Relaxed structures from a DFT study of B on Se's site in Sb2Se3 (Pnma)

They can include metastable forms and reference structures, such as a clean host or a free molecule. Learned potentials proposed many of the starting structures, and made any amorphous part.

A periodic cell (BSb24Se35, charge +3), relaxed in DD-RSH-CAM with forces of up to 0.16 eV/Å left:
60
Lattice="0 0 -11.609 0 -11.9659 0 -12.0115 0 0" pbc="T T T"
Sb -4.339 -8.961 -11.054
Sb -4.343 -4.972 -11.071
Se -10.657 -5.014 -10.95
Se -10.659 -1.02 -10.958
Sb -4.337 -0.972 -11.049
Se -10.588 -9.026 -10.821
Se -6.691 -8.958 -10.002
Se -6.678 -4.998 -9.991
Se -6.662 -0.986 -9.963
Sb -11.843 -3.014 -9.749
Sb -11.879 -11.022 -9.482
Sb -11.859 -6.991 -9.475
Se -3.525 -10.941 -9.257
Se -3.523 -6.982 -9.265
Se -3.498 -2.995 -9.297
Se -9.569 -11.163 -8.205
Se -9.538 -6.865 -8.2
Se -9.772 -3.018 -7.995
Sb -5.672 -10.916 -7.654
Sb -5.654 -6.977 -7.661
Sb -5.637 -2.967 -7.738
Se -0.641 -9.005 -7.291
Se -0.763 -5.004 -7.266
Se -0.786 -1.03 -7.252
Sb -9.161 -9.03 -6.665
Se -4.551 -4.966 -6.296
Se -4.542 -0.96 -6.311
Se -4.539 -8.944 -6.237
Sb -10.349 -5.051 -6.197
Sb -10.369 -1.031 -6.186
B -11.288 -9.004 -5.789
Sb -1.9 -11.195 -5.67
Sb -1.894 -6.787 -5.676
Sb -1.886 -3.016 -5.169
Se -7.599 -11.061 -5.076
Se -7.638 -3.022 -5.099
Se -7.615 -6.98 -5.047
Se -11.561 -10.681 -4.583
Se -11.545 -7.317 -4.606
Se -11.439 -3.022 -4.312
Sb -6.48 -9.016 -3.715
Sb -6.497 -4.967 -3.657
Sb -6.496 -1.092 -3.667
Se -2.473 -5.093 -3.56
Se -2.481 -0.94 -3.568
Se -8.609 -8.993 -2.105
Se -8.618 -4.971 -2.084
Se -8.609 -1.022 -2.083
Sb -0.327 -5.023 -1.91
Sb -0.33 -0.952 -1.935
Sb -0.028 -8.959 -1.477
Se -5.431 -10.975 -1.392
Se -5.441 -6.974 -1.409
Se -5.452 -2.994 -1.349
Se -1.637 -10.872 -0.759
Se -1.604 -7.036 -0.66
Se -1.571 -2.984 -0.742
Sb -7.775 -10.982 -0.329
Sb -7.774 -6.992 -0.32
Sb -7.81 -3.008 -0.287

A periodic cell (BSb24Se35, charge +2, net moment 1 μB), relaxed in DD-RSH-CAM:
60
Lattice="0 0 -11.609 0 -11.9659 0 -12.0115 0 0" pbc="T T T"
Sb -4.297 -9.054 -11.226
Sb -4.308 -5.071 -11.241
Sb -4.339 -1.049 -11.221
Se -10.576 -8.966 -10.99
Se -10.459 -4.954 -10.978
Se -10.557 -1.075 -10.99
Se -6.646 -9.057 -10.175
Se -6.662 -5.077 -10.192
Se -6.679 -1.098 -10.141
Sb -11.74 -3.016 -9.663
Sb -11.787 -6.985 -9.58
Sb -11.841 -10.996 -9.493
Se -3.468 -7.061 -9.455
Se -3.484 -3.079 -9.455
Se -3.478 -11.036 -9.443
Se -9.488 -10.973 -8.341
Se -9.526 -6.995 -8.181
Se -9.515 -3.065 -8.12
Sb -5.588 -11.032 -7.8
Sb -5.589 -7.038 -7.818
Sb -5.576 -3.038 -7.829
Se -0.609 -8.978 -7.594
Se -0.58 -0.929 -7.427
Se -0.653 -5.033 -7.257
Sb -10.24 -8.974 -6.597
Se -4.44 -5.048 -6.457
Sb -10.184 -1.087 -6.504
Se -4.444 -1.058 -6.469
Se -4.469 -9.01 -6.437
Sb -10.286 -4.95 -6.168
Sb -1.69 -2.814 -5.429
Se -7.589 -11.093 -5.297
Se -7.57 -7.089 -5.285
Sb -1.761 -6.736 -5.347
Se -7.531 -3.105 -5.256
Sb -1.024 -10.816 -4.478
Se -11.259 -2.906 -4.515
Se -11.371 -7.06 -4.418
Sb -6.418 -9.09 -4.019
Sb -6.429 -1.095 -3.877
Sb -6.411 -5.096 -3.849
Se -2.358 -4.802 -3.608
Se -2.332 -0.921 -3.572
Se -2.581 -9.047 -3.413
B -1.093 -9.904 -2.345
Se -8.559 -9.094 -2.291
Se -8.56 -5.088 -2.299
Se -8.558 -1.085 -2.289
Sb -0.177 -4.812 -1.859
Sb -11.558 -8.322 -1.765
Sb -0.201 -0.985 -1.698
Se -5.397 -7.063 -1.572
Se -5.397 -3.087 -1.59
Se -5.414 -11.056 -1.536
Se -1.447 -6.769 -0.755
Se -1.591 -10.971 -0.731
Se -1.552 -2.953 -0.622
Sb -7.758 -11.113 -0.467
Sb -7.737 -7.087 -0.475
Sb -7.758 -3.125 -0.516

A periodic cell (BSb24Se35, charge +1), relaxed in DD-RSH-CAM:
60
Lattice="0 0 -11.609 0 -11.9659 0 -12.0115 0 0" pbc="T T T"
Sb -4.293 -9.051 -11.233
Sb -4.314 -5.065 -11.24
Sb -4.318 -1.049 -11.235
Se -10.472 -4.963 -10.951
Se -10.55 -1.078 -11.016
Se -10.569 -8.999 -10.949
Se -6.642 -9.051 -10.187
Se -6.679 -5.08 -10.21
Se -6.658 -1.104 -10.158
Sb -11.733 -3 -9.638
Sb -11.837 -11.002 -9.539
Se -3.481 -11.035 -9.451
Se -3.477 -7.056 -9.458
Sb -11.788 -6.994 -9.549
Se -3.482 -3.083 -9.45
Se -9.506 -11.008 -8.33
Se -9.52 -7.02 -8.163
Se -9.512 -3.025 -8.12
Sb -5.584 -3.034 -7.853
Sb -5.597 -11.028 -7.828
Sb -5.597 -7.035 -7.817
Se -0.628 -9.002 -7.596
Se -0.602 -0.954 -7.387
Se -0.646 -5.016 -7.293
Sb -10.275 -8.973 -6.569
Se -4.453 -9.012 -6.478
Se -4.446 -5.044 -6.465
Sb -10.2 -1.077 -6.495
Se -4.45 -1.056 -6.489
Sb -10.302 -4.977 -6.163
Sb -1.764 -6.765 -5.366
Sb -1.672 -2.807 -5.429
Se -7.567 -11.087 -5.297
Se -7.547 -7.111 -5.27
Se -7.534 -3.11 -5.256
Se -11.354 -7.053 -4.511
Se -11.264 -2.958 -4.489
Sb -0.897 -10.78 -4.405
Sb -6.363 -9.106 -4.004
Sb -6.401 -5.098 -3.855
Sb -6.422 -1.103 -3.894
Se -2.351 -4.858 -3.61
Se -2.299 -0.868 -3.609
Se -2.51 -9.035 -3.42
B -0.998 -9.818 -2.279
Se -8.496 -9.113 -2.323
Se -8.557 -5.087 -2.314
Se -8.552 -1.075 -2.306
Sb -0.22 -4.879 -1.794
Sb -11.519 -8.197 -1.686
Sb -0.208 -0.981 -1.692
Se -5.392 -7.059 -1.578
Se -5.397 -3.08 -1.605
Se -5.384 -11.067 -1.542
Se -1.581 -10.967 -0.726
Se -1.523 -6.795 -0.645
Se -1.565 -2.949 -0.625
Sb -7.747 -11.087 -0.509
Sb -7.751 -7.092 -0.519
Sb -7.75 -3.111 -0.518

A periodic cell (BSb24Se35, net moment 1 μB), relaxed in DD-RSH-CAM:
60
Lattice="0 0 -11.609 0 -11.9659 0 -12.0115 0 0" pbc="T T T"
Sb -4.316 -9.017 -11.278
Sb -4.339 -5.027 -11.252
Sb -4.34 -1.027 -11.244
Se -10.565 -9.043 -10.96
Se -10.566 -1.065 -11.011
Se -10.509 -4.982 -10.93
Se -6.66 -9.022 -10.209
Se -6.718 -5.054 -10.231
Se -6.689 -1.065 -10.179
Sb -11.835 -11.023 -9.584
Se -3.497 -11.008 -9.479
Sb -11.807 -7.01 -9.506
Se -3.509 -7.029 -9.475
Se -3.539 -3.056 -9.455
Sb -11.751 -3.013 -9.514
Se -9.558 -11.032 -8.276
Se -9.522 -7.099 -8.162
Se -9.506 -2.99 -8.099
Sb -5.606 -11.004 -7.843
Sb -5.619 -7.005 -7.83
Sb -5.64 -3.013 -7.832
Se -0.691 -9.036 -7.584
Se -0.615 -5.04 -7.398
Se -0.621 -1.01 -7.405
Sb -10.361 -9.042 -6.55
Se -4.465 -8.978 -6.496
Se -4.473 -5.005 -6.488
Se -4.461 -1.04 -6.501
Sb -10.276 -1.088 -6.364
Sb -10.315 -5.036 -6.256
Sb -1.664 -2.886 -5.451
Se -7.564 -11.063 -5.308
Se -7.558 -7.08 -5.263
Se -7.557 -3.08 -5.252
Sb -1.852 -7.011 -5.078
Se -11.359 -7.043 -4.482
Se -11.262 -3.036 -4.519
Sb -0.211 -10.996 -4.28
Sb -6.368 -9.078 -3.998
Sb -6.411 -5.075 -3.86
Sb -6.434 -1.076 -3.899
Se -2.129 -0.749 -3.82
Se -2.381 -4.881 -3.554
Se -2.532 -8.979 -3.387
B -0.923 -9.79 -2.423
Se -8.52 -9.085 -2.346
Se -8.576 -5.055 -2.322
Se -8.57 -1.046 -2.321
Sb -11.5 -8.148 -1.68
Sb -0.253 -4.854 -1.694
Sb -0.199 -1.018 -1.717
Se -5.408 -11.032 -1.558
Se -5.428 -7.041 -1.587
Se -5.434 -3.051 -1.594
Se -1.545 -10.929 -0.848
Se -1.538 -6.812 -0.607
Se -1.655 -2.926 -0.603
Sb -7.779 -11.057 -0.515
Sb -7.793 -7.057 -0.521
Sb -7.793 -3.08 -0.512

A periodic cell (BSb24Se35, charge -1), relaxed in DD-RSH-CAM with forces of up to 0.10 eV/Å left:
60
Lattice="0 0 -11.609 0 -11.9659 0 -12.0115 0 0" pbc="T T T"
Sb -4.308 -8.99 -11.32
Sb -4.323 -4.978 -11.268
Sb -4.334 -1.009 -11.262
Se -10.559 -9.058 -10.96
Se -10.532 -1.054 -11.02
Se -10.493 -4.979 -10.949
Se -6.651 -9.015 -10.236
Se -6.721 -5.046 -10.237
Se -6.692 -1.051 -10.2
Sb -11.78 -11.07 -9.606
Se -3.501 -10.995 -9.501
Se -3.514 -7.022 -9.49
Sb -11.72 -3.009 -9.527
Se -3.57 -3.039 -9.453
Sb -11.807 -7.067 -9.433
Se -9.586 -11.018 -8.173
Se -9.55 -7.149 -8.097
Se -9.468 -3.053 -8.119
Sb -5.611 -10.995 -7.873
Sb -5.632 -7 -7.865
Sb -5.681 -3.008 -7.848
Se -0.758 -9.026 -7.583
Se -0.614 -5.04 -7.425
Se -0.578 -1.031 -7.402
Se -4.484 -8.971 -6.512
Se -4.498 -4.998 -6.514
Se -4.478 -1.037 -6.521
Sb -10.523 -9.136 -6.375
Sb -10.298 -5.106 -6.327
Sb -10.257 -1.174 -6.319
Sb -1.659 -2.896 -5.444
Se -7.566 -11.065 -5.308
Se -7.561 -7.065 -5.262
Se -7.56 -3.08 -5.246
Sb -1.941 -6.995 -4.998
Se -11.425 -7.021 -4.47
Se -11.265 -3.073 -4.519
Sb -11.899 -11.07 -4.163
Sb -6.37 -9.072 -4.005
Sb -6.393 -5.074 -3.871
Sb -6.428 -1.076 -3.908
Se -2.041 -0.667 -3.942
Se -2.427 -4.831 -3.527
Se -2.605 -8.892 -3.272
B -0.93 -9.751 -2.523
Se -8.527 -9.077 -2.363
Se -8.565 -5.046 -2.329
Se -8.564 -1.054 -2.327
Sb -0.175 -1.053 -1.892
Sb -11.514 -8.114 -1.689
Se -5.412 -11.023 -1.574
Se -5.435 -7.035 -1.595
Sb -0.245 -4.794 -1.568
Se -5.434 -3.045 -1.589
Se -1.486 -10.955 -0.949
Se -1.532 -6.801 -0.591
Sb -7.788 -11.057 -0.524
Sb -7.804 -7.047 -0.529
Sb -7.806 -3.085 -0.51
Se -1.699 -2.938 -0.491

A periodic cell (BSb24Se35, charge -2, net moment 1 μB), relaxed in DD-RSH-CAM:
60
Lattice="0 0 -11.609 0 -11.9659 0 -12.0115 0 0" pbc="T T T"
Sb -4.293 -8.992 -11.33
Sb -4.321 -4.971 -11.288
Sb -4.325 -1.005 -11.299
Se -10.502 -9.087 -10.963
Se -10.445 -4.903 -10.995
Se -10.513 -1.01 -11.027
Se -6.646 -9.016 -10.254
Se -6.714 -5.043 -10.251
Se -6.681 -1.042 -10.219
Sb -11.695 -11.091 -9.531
Se -3.497 -10.991 -9.517
Se -3.523 -7.011 -9.508
Se -3.572 -3.032 -9.475
Sb -11.673 -2.933 -9.531
Sb -11.741 -7.089 -9.324
Se -9.441 -7.005 -8.153
Se -9.465 -2.977 -8.073
Se -9.567 -11.015 -8.045
Sb -5.619 -10.987 -7.893
Sb -5.648 -7.005 -7.893
Sb -5.695 -3.002 -7.885
Se -0.608 -8.967 -7.489
Se -0.565 -5.053 -7.475
Se -0.632 -1.01 -7.401
Se -4.515 -4.997 -6.556
Se -4.49 -1.034 -6.563
Se -4.462 -8.965 -6.549
Sb -10.235 -5.08 -6.424
Sb -10.398 -1.129 -6.184
Sb -10.444 -9.145 -6.103
Se -7.518 -11.048 -5.307
Se -7.539 -7.061 -5.253
Sb -1.855 -3.007 -5.295
Se -7.545 -3.077 -5.237
Sb -1.901 -7.015 -5.076
Se -11.412 -6.975 -4.452
Se -11.401 -3.085 -4.488
Sb -11.918 -10.954 -4.342
Sb -6.33 -9.064 -3.996
Sb -6.36 -5.068 -3.894
Sb -6.395 -1.08 -3.895
Se -2.521 -1.079 -3.67
Se -2.498 -4.94 -3.53
Se -2.58 -8.9 -3.354
B -0.903 -9.749 -2.589
Se -8.493 -9.072 -2.374
Se -8.533 -5.047 -2.342
Se -8.56 -1.042 -2.343
Sb -0.421 -1.122 -2.079
Sb -11.503 -8.122 -1.694
Se -5.41 -11.028 -1.576
Se -5.42 -7.031 -1.599
Se -5.427 -3.021 -1.601
Sb -0.134 -4.823 -1.498
Se -1.504 -10.939 -1.036
Se -1.515 -6.811 -0.601
Sb -7.801 -11.06 -0.53
Sb -7.798 -7.057 -0.54
Sb -7.813 -3.083 -0.523
Se -1.643 -2.928 -0.478

A periodic cell (BSb24Se35, charge -3), relaxed in DD-RSH-CAM:
60
Lattice="0 0 -11.609 0 -11.9659 0 -12.0115 0 0" pbc="T T T"
Sb -4.114 -4.803 -11.256
Sb -4.225 -8.875 -11.213
Sb -4.243 -0.908 -11.223
Se -10.493 -5.09 -11.078
Se -10.397 -9.083 -10.977
Se -10.422 -1.021 -10.941
Se -6.605 -4.983 -10.2
Se -6.609 -0.961 -10.153
Se -6.595 -8.951 -10.14
Sb -11.519 -3.037 -9.565
Sb -11.511 -11.045 -9.52
Sb -11.453 -7.054 -9.541
Se -3.457 -10.929 -9.408
Se -3.475 -6.938 -9.392
Se -3.546 -2.955 -9.375
Se -9.408 -3.084 -8.056
Se -9.399 -7.066 -8.002
Sb -5.64 -6.935 -7.874
Se -9.556 -10.971 -7.818
Sb -5.607 -10.916 -7.847
Sb -5.713 -2.955 -7.817
Se -0.658 -1.091 -7.358
Se -0.571 -5.053 -7.346
Se -0.554 -8.998 -7.148
Se -4.502 -8.903 -6.487
Se -4.517 -4.93 -6.482
Se -4.508 -0.987 -6.493
Sb -10.154 -5.039 -6.441
Sb -10.559 -0.762 -5.869
Sb -1.779 -10.956 -5.478
Sb -10.529 -9.357 -5.535
Sb -1.729 -7.009 -5.388
Sb -1.743 -3.014 -5.317
Se -7.53 -11.013 -5.192
Se -7.575 -3.035 -5.151
Se -7.553 -6.985 -5.145
B -11.725 -11.131 -4.567
Se -11.435 -6.987 -4.26
Se -11.407 -3.055 -4.3
Sb -6.394 -8.979 -3.8
Sb -6.357 -5.011 -3.84
Sb -6.399 -1.022 -3.845
Se -2.524 -8.993 -3.63
Se -2.558 -5.008 -3.579
Se -2.467 -1.032 -3.586
Sb -0.073 -0.458 -2.647
Se -8.535 -8.987 -2.258
Se -8.478 -4.978 -2.218
Se -8.513 -0.999 -2.243
Sb -0.414 -8.923 -2.011
Sb -0.502 -4.917 -1.837
Se -5.371 -10.953 -1.505
Se -5.374 -7.002 -1.539
Se -5.363 -2.957 -1.463
Se -1.456 -10.943 -0.769
Se -1.579 -7.02 -0.606
Sb -7.765 -10.975 -0.475
Se -1.684 -3.145 -0.453
Sb -7.707 -6.938 -0.399
Sb -7.726 -3.051 -0.363

A periodic cell (BSb24Se35, charge +5), relaxed in r2SCAN+rVV10 with forces of up to 0.14 eV/Å left:
60
Lattice="0 0 -11.609 0 -11.9659 0 -12.0115 0 0" pbc="T T T"
Sb -4.262 -8.926 -11.209
Sb -4.215 -4.918 -11.209
Sb -4.226 -0.991 -11.188
Se -10.432 -8.902 -10.916
Se -10.382 -5.001 -10.943
Se -10.511 -1.065 -10.879
Se -6.607 -8.912 -10.081
Se -6.601 -1.003 -10.131
Se -6.511 -4.946 -9.943
Sb -11.722 -6.938 -9.738
Sb -11.731 -3.068 -9.689
Se -3.325 -6.975 -9.423
Se -3.345 -2.911 -9.379
Sb -11.832 -11.132 -9.278
Se -3.473 -10.945 -9.345
Se -9.484 -10.958 -8.191
Se -9.574 -7.013 -8.024
Sb -5.538 -6.816 -8.045
Se -9.544 -3.077 -8.041
Sb -5.728 -10.962 -7.912
Sb -5.528 -2.958 -7.872
Se -0.603 -0.953 -7.385
Se -0.663 -8.98 -7.337
Se -0.665 -5.052 -7.147
Sb -10.214 -8.999 -6.388
Se -4.577 -9.017 -6.432
Se -4.41 -4.907 -6.445
Sb -10.189 -1.135 -6.373
Se -4.515 -0.86 -6.346
Sb -10.177 -5.057 -6.018
Sb -2.51 -10.724 -5.918
Sb -1.728 -3.235 -5.458
Sb -1.633 -6.894 -5.387
Se -7.52 -7.003 -5.249
Se -7.521 -3 -5.249
Se -7.658 -10.988 -5.138
Se -11.347 -2.951 -4.378
Se -11.301 -7.036 -4.298
Sb -6.397 -9.016 -3.861
Sb -6.359 -5.011 -3.907
Sb -6.353 -0.994 -3.921
Se -2.659 -9.271 -3.605
Se -2.131 -0.618 -3.559
Se -2.444 -4.983 -3.548
B -2.122 -10.887 -2.684
Se -8.522 -4.973 -2.313
Se -8.532 -8.936 -2.214
Se -8.526 -0.993 -2.221
Sb -0.168 -4.979 -2.063
Sb -11.975 -1.097 -1.733
Sb -11.773 -8.852 -1.595
Se -5.378 -10.936 -1.495
Se -5.297 -6.924 -1.485
Se -5.314 -2.991 -1.487
Se -1.457 -10.853 -0.803
Se -1.399 -6.99 -0.749
Se -1.431 -2.986 -0.714
Sb -7.738 -2.969 -0.558
Sb -7.717 -6.982 -0.521
Sb -7.697 -10.994 -0.376
